2H-elemental silicon, -1% biaxial strain in the (11-20) plane
functional: r²SCAN
cell volume per atom: 19.9 Å^3/atom
measured: unstrained Si (Fd-3m): volume 20.02 Å³/atom (300 K, diffraction)

triclinic AgAuBr2Cl2 [P-1, triclinic], -1.5% biaxial strain in the (001) plane
functional: TASK
computed Eg^dir: 0.629 eV

hexagonal Hf4CuZnN2 [P-6m2, hexagonal]
functional: r²SCAN
heat of formation: -0.97 eV atom⁻¹

monoclinic Ba2ZnCd3Al2Si2 [C2, monoclinic]
functional: HISS+SOC
cell volume per atom: 23.7 Å^3/atom

monoclinic V4Mo2N3 [C2, monoclinic]
functional: PET-OMat-S (machine-learned potential)
remark: without LO-TO splitting
top zone-centre optical mode: 642 1/cm

quaternary Heusler MnCoNiSn
functional: PET-OMat-S (machine-learned potential)
heat of formation: -0.14 eV atom⁻¹

tetragonal AgNi2AlO4 [I-42m, tetragonal], on the lattice of AgZn2AlO4
functional: HSE06
magnetic moment: 0.50 Bohr magnetons per atom

monoclinic Sn4SiGe3 [Cm, monoclinic]
functional: HSE06
cell volume per atom: 28.3 Å^3/atom

BaSrY2Se6 [Cm]
functional: r²SCAN
εs: 12.4

orthorhombic Zn2Cd2SeTe3 [Amm2, orthorhombic]
functional: GLLB-SC
computed Eg^dir: 1.019 eV

orthorhombic V4WRu [Cmmm, orthorhombic]
functional: LDA
remark: doubtful: it includes the strain energy of another functional's geometry
heat of formation: -0.20 eV atom⁻¹

orthorhombic zinc tin trioxide [Pnma, orthorhombic]
functional: r²SCAN
highest Γ-point phonon frequency of the simulation cell: 706.1 1/cm